When ZnTiO3 (R-3) is measured, the band gap is 3.06 eV. According to HSE06 hybrid DFT, LiNbO3-type zinc metatitanate has a theoretical VBM–CBM gap of 4.57 eV. At the HSE06 hybrid DFT level, Au1 Na1 Te1 [#194] shows a theoretical VBM–CBM gap of 0.00 eV. At the HSE06 hybrid DFT level, I1 La1 O4 [#9] shows a theoretical VBM–CBM gap of 3.32 eV. According to HSE06 hybrid DFT, rubidium hexafluoridobromate(V) (RbBrF₆) [#148] has a theoretical VBM–CBM gap of 5.22 eV. At the r2SCAN meta-GGA level, TlPb2Nb3O10 [Pmc21] shows a theoretical VBM–CBM gap of 2.01 eV. According to HSE06 hybrid DFT, (H3O)GeCl3 [R3] has a theoretical VBM–CBM gap of 4.24 eV. As measured, BiSCl (Pnma) has a band gap of 1.9 eV (powder). According to DD-r2SCANH with spin-orbit coupling, demicheleite-(Cl) (bismuth thiochloride) has a theoretical VBM–CBM gap of 2.21 eV. At the r2SCAN meta-GGA level, Ca2 O6 Sr1 [#5] shows a theoretical VBM–CBM gap of 3.72 eV. At the DD-RSH-CAM with spin-orbit coupling level, Ga3 I12 Li1 Na2 [#82] shows a theoretical VBM–CBM gap of 4.85 eV. According to DD-r2SCANH with spin-orbit coupling, HgAl2S4 [Fd-3m] has a theoretical VBM–CBM gap of 2.60 eV. At the r2SCAN+rVV10 level, K1 P1 S4 Zn1 [#82] shows a theoretical VBM–CBM gap of 2.94 eV. According to HSE06 hybrid DFT, α-titanium nitride iodide has a theoretical VBM–CBM gap of 0.55 eV. In experiments on Bi0.5Na0.5TiO3 (rhombohedral perovskite, R3c), the band gap is 3.3 eV. According to r2SCAN meta-GGA, NaBiTi2O6 [R-3] has a theoretical VBM–CBM gap of 2.50 eV. At the HSE06 hybrid DFT level, K2 Na1 O3 Sc1 [#67] shows a theoretical VBM–CBM gap of 4.31 eV. According to HSE06 hybrid DFT, potassium metasilicate (K₂SiO₃) [#63] has a theoretical VBM–CBM gap of 5.67 eV. In experiments on NaTaO3 (perovskite), the band gap is 4.0 eV (undoped photocatalyst). At the GW (G0W0@r2SCAN) level, sodium metatantalate (NaTaO₃) [#161] shows a theoretical VBM–CBM gap of 4.86 eV. At the r2SCAN meta-GGA level, Os1 V2 [#139] shows a theoretical VBM–CBM gap of 0.00 eV. Measurements on Cu3NbSe4 (P-43m) find a band gap of 2.14 eV (powder, optical absorption). According to HSE06 hybrid DFT, sulvanite Cu3NbSe4 [P-43m] has a theoretical VBM–CBM gap of 2.16 eV. According to DD-r2SCANH with spin-orbit coupling, Cs2 F5 O1 V1 [#107] has a theoretical VBM–CBM gap of 8.00 eV. At the DD-r2SCANH with spin-orbit coupling level, Br2 Cu1 Rb1 [#140] shows a theoretical VBM–CBM gap of 5.30 eV. According to r2SCAN+rVV10, Ba1 H2 Rh1 [#152] has a theoretical VBM–CBM gap of 0.00 eV. At the G0W0 with spin-orbit coupling level, Ba2AsBr [R-3m] shows a theoretical VBM–CBM gap of 2.25 eV. According to DD-r2SCANH with spin-orbit coupling, calcium bromide chloride (CaBrCl) [#31] has a theoretical VBM–CBM gap of 7.76 eV. At the DD-r2SCANH with spin-orbit coupling level, Ag1 In1 Te4 Zn2 [#121] shows a theoretical VBM–CBM gap of 1.43 eV.